At the r2SCAN+rVV10 level, ZrCl4 (space group P21212) shows a volume of 27 Å3/atom. In the lab, ZrCl4 (P2/c) shows a volume of 27.82 Å³/atom (diffraction). At the DFT-r2SCAN level, a (1 0 0) slab of Ta8C7 (tantalum carbide) (space group Fm-3m) shows a surface formation energy of 1.8 J m⁻². According to DFT-r2SCAN, HfWC (hafnium tungsten carbide) (space group P3m1) has a ΔEf of -0.4 eV atom⁻¹. According to DFT-r2SCAN, LiAgRe2O8 (space group I-4) has an optical dielectric constant calculated with r2SCAN of 3.81. At the DFT-r2SCAN level, NaThPd6 (space group P4/mmm) shows a bulk modulus B0 of 123 GPa. According to r2SCAN+rVV10, Ge4V4Re2O25 (space group P-1) has a magnetic moment per atom of 0.0 Bohr magnetons per atom. According to r2SCAN+U, MgVO2 (magnesium vanadium oxide) (space group R-3m) has a rigidity modulus of 121 GPa and a Young's modulus (Y) of 295 GPa. According to r2SCAN+rVV10, SnP2N4 (space group Pna2_1) has a rigidity modulus of 73 GPa and a Young's modulus (Y) of 178 GPa. According to r2SCAN+rVV10, the (0001) surface of Pr2Os2I (space group P63/mmc) has a workfunction of 3.6 eV. According to DFT-r2SCAN, a (1 1 0)-oriented BeGeP2 surface (space group Pna2_1) has a surface formation energy of 1.0 J m⁻². At the DFT-r2SCAN level, B11C12N9 (space group P-6m2) shows a magnetic moment per atom of 0.0 Bohr magnetons per atom. According to DFT-r2SCAN, RbCa2La2BiFe2TiO12 (space group P-1) has a rigidity modulus of 45 GPa and a Young's modulus (Y) of 110 GPa.